Computed values

According to HISS, ScTa2Ru intermetallic [#71] has a calculated band gap of 0.00 eV. At the DFT-HSE06 level, the (100) surface plane of SrCuPtGe2 (strontium copper platinum germanide) [#119] (6.4 Å film) shows a calculated band gap of 0.00 eV. According to DFT-r2SCAN, the (110) surface of TiRuIrAl [F-43m] (12.8 Å film) has a calculated band gap of 0.00 eV. At the DFT-HSE06 level, ZrVMoGa4 intermetallic [#119] shows a calculated band gap of 0.00 eV. At the DFT-HSE06 level, the (110) surface plane of Pt4PdCu4 intermetallic [#139] (11.3 Å film) shows a calculated band gap of 0.00 eV. According to RS-DDH, In2SrGe2O8 [#147] has a calculated band gap of 5.23 eV. According to DFT-HSE06, Ga2InBAs4 [#8] has a calculated band gap of 0.66 eV. According to DFT-HSE06, the (100) surface plane of Mn2Pd6Ag intermetallic [#12] (8.2 Å film) (remark: not the ground state) has a calculated band gap of 0.00 eV. At the vdW-DF level, Ge2Si7C(11-20) surface [#160] (5.6 Å film) shows a calculated band gap of 0.00 eV. At the SG4 level, V5Ir intermetallic [#65] shows a calculated band gap of 0.00 eV. At the HSE12 level, the (110) surface plane of Ba2Sn3O8 (barium tin oxide) [#12] (11.4 Å film) shows a calculated band gap of 4.06 eV. According to DFT-HSE06, the (001) surface plane of LaGa3 intermetallic [#12] (6.9 Å film) has a calculated band gap of 0.00 eV. According to DFT-HSE06, a slab model of the (010) surface of Ta3Mo2Rh intermetallic (about 13 Å thick ({110} on the underlying cubic axes)) has a calculated band gap of 0.00 eV. At the DFT-HSE06 level, the (100) surface of Al5P2As3 [C2] (13.3 Å film) shows a calculated band gap of 0.90 eV. According to HISS, the (100) surface of ZrIn2Al [I4/mmm] (4.1 Å film) has a calculated band gap of 0.00 eV. According to DFT-r2SCAN, TaWC2 [P-6m2] has a calculated band gap of 0.00 eV. According to HISS, the (100) surface plane of SrZnO2 (strontium zinc oxide) [#33] (9.4 Å film) has a calculated band gap of 3.91 eV. Measurements on SrZnO2 (Pnma) find a band gap of 3.95 eV (nanostructure, optical absorption edge). According to DFT-PBEsol, the (010) surface plane of PtNi4CuAl4 intermetallic [#38] (3.8 Å film) has a calculated band gap of 0.00 eV. At the DFT-PBEsol level, the (100) surface plane of LuCu2Si2 (lutetium copper silicide) [#139] (7.7 Å film) shows a calculated band gap of 0.00 eV. In experiments on bulk LuCu2Si2 (I4/mmm), the band gap is 0 eV (a metal, no gap). At the DFT-r2SCAN level, the (11-20) surface of CdInSbS [R3m] (11.0 Å film) shows a calculated band gap of 1.18 eV. According to DFT-HSE06, Pt2Ni2GeTi [P4mm] has a calculated band gap of 0.00 eV. At the DFT-PBEsol level, a slab model of the (0001) surface of Ir (about 13 Å thick, with Pd for the outermost Ir) shows a calculated band gap of 0.00 eV. At the DFT-HSE06 level, NiFr2HF3 [#42] shows a calculated band gap of 4.12 eV. At the HISS+SOC level, a (010) film of TaWMo2 (about 9 Å thick (on the ordered crystal's own axes), with Nb for the outermost Mo) shows a calculated band gap of 0.00 eV. According to DFT-r2SCAN, Ag2RaSiSe4(001) surface [#23] (12.5 Å film) has a calculated band gap of 1.40 eV. According to mBEEF, Ta5Mn [Cmmm] has a calculated band gap of 0.00 eV. At the DFT-r2SCAN level, the (11-20) surface of In5Te2SeS2 [R-3m] (4.1 Å film) shows a calculated band gap of 0.00 eV. At the DFT (LDA) level, Ga4In6As3P5Sb2 [#8] shows a calculated band gap of 0.00 eV. At the DFT-r2SCAN level, the (010) surface plane of Mg2La3Au3Sn intermetallic [#38] (13.1 Å film) shows a calculated band gap of 0.00 eV. At the HISS level, In2GeTe(110) surface [#122] (4.5 Å film) shows a calculated band gap of 1.96 eV. At the N12-SX level, Ta2Nb2SeS11 [Pm] shows a calculated band gap of 0.37 eV. At the DFT-PBEsol level, a slab model of the (100) surface of Hf2IrSi2 (hafnium iridium silicide) (about 8 Å thick (on the ordered crystal's own axes)) shows a calculated band gap of 0.00 eV.